Crystal & Symmetry & Case & Method & Remark & Electron affinity (EA) [eV] & lab value \\
\hline
ZrSe$_2$ (zirconium diselenide) & R-3m & nanosheet, 3-layer-thick film & r2SCAN+D3(BJ) & - & 5.29 & ZrSe2 (P-3m1): electron affinity = 5.02 eV ((001) face, photoemission threshold minus known band gap) \\
Ga4N2PAs & Cm & (010) surface, 8.8 Å film & DFT-LDA & - & 4.68 & - \\
Hf2SSe3 & Pmn21 & sheet, 3 layers & optB88-vdW & doubtful & 5.21 & - \\
WMoS2Te2 & Pm & sheet, 1 layer & r2SCAN+D3(BJ) & doubtful & 4.73 & - \\
AgC$_4$N$_3$ (silver tricyanomethanide) & Ima2 & nanosheet, 2-layer-thick film & rVV10 & - & 2.87 & - \\
BiF3 & Cmcm & (100) surface, 9.5 Å film & DFT (PBEsol) & - & 2.52 & - \\
Cs$_2$F$_6$Pb & P-3m1 & (11-20) face, 12.8 Å thick & HISS+SOC & - & 3.66 & - \\
HgAsP & R3m & (11-20) surface, 8.7 Å film & v2-sregTM & - & 4.46 & - \\
Cl$_2$PtTe & P-1 & nanosheet, 4-layer-thick film & N12-SX & - & 5.37 & - \\
SrTeF6 & C2/m & (100) surface, 13.4 Å film & DFT (PBEsol) & - & 2.74 & - \\
CClO$_2$Pb & C2/m & (110) face, 16.6 Å thick & BLYP & - & 3.18 & - \\
In3GaSe3S & Pm & sheet, 2 layers & r2SCAN+D4 & doubtful & 4.21 & - \\
Pb2SnSTe2 & P-3m1 & (11-20) surface, 8.8 Å film & hybrid DFT (HSE06) & - & 3.49 & - \\
ordered NaCl$_{0.8}$Br$_{0.2}$ & C2/m & (010) face, 4.0 Å thick & PBEsol+D3(BJ) & - & 2.04 & - \\
Y$_2$Te$_3$ (yttrium(III) telluride) & Fddd & (010) face, 12.1 Å thick & hybrid DFT (HSE06) & - & 3.98 & - \\
GeI$_4$Pb & C2/m & nanosheet, 4-layer-thick film & TM & - & 3.82 & - \\
AgI$_5$Na$_4$ & R-3m & (11-20) face, 6.7 Å thick & HSE12 & - & 2.27 & - \\
BrCl$_5$PtTl$_2$ & I4mm & (100) face, 10.4 Å thick & HISS & - & 4.77 & - \\
BaFMgP & P4/nmm & (100) face, 8.6 Å thick & DFT (r2SCAN) & - & 2.06 & - \\
Br$_6$Cu$_2$Sn & - & neutral antisite copper on the tin sublattice (CuSn) in a sheet, periodic cell with 36 atoms & hybrid DFT (HSE06) & - & 6.38 & - \\
I$_4$MoOTl & C2 & nanosheet, thickness 1 layer & PBEsol+SOC & not the ground state & 5.35 & - \\
CdBr$_2$ (cadmium bromide) & R-3m & nanosheet, thickness 1 layer & r2SCAN+D3(BJ) & - & 3.60 & - \\
PtS$_6$SnZr & Cm & nanosheet, 2-layer-thick film & HSE03 & - & 4.99 & - \\
InI$_2$ (indium diiodide) & - & film, in (001) orientation,, around 11 angstroms thick, outermost iodine swapped out for chlorine & DFT (PBEsol) & - & 4.26 & - \\
Pb5SnS6 & P2/m & (110) surface, 10.8 Å film & DFT-LDA & - & 4.32 & - \\
ordered Zr$_{0.5}$Ti$_{0.5}$O$_2$ & I4$_1$md & (110) face, 7.1 Å thick & HSEsol & - & 4.31 & - \\
AsCdPSi & Cc & (010) face, 4.1 Å thick & hybrid DFT (HSE06) & - & 4.13 & - \\
VS & Pnma & (010) surface, 4.7 Å film & hybrid DFT (HSE06) & doubtful & 3.97 & - \\
Co$_2$Rb$_2$RhS$_4$ & Fmmm & (110) face, 4.9 Å thick & DFT-LDA & - & 2.66 & - \\
Hf$_2$Se$_6$Ti & - & nanosheet & rMS-RPBEl & - & 5.01 & - \\
N$_2$ScY & I4$_1$/amd & (001) face, 7.0 Å thick & DFT (r2SCAN) & - & 2.62 & - \\
InScTe$_3$ & Cmc2$_1$ & nanosheet, 2-layer-thick film & rVV10 & - & 4.85 & - \\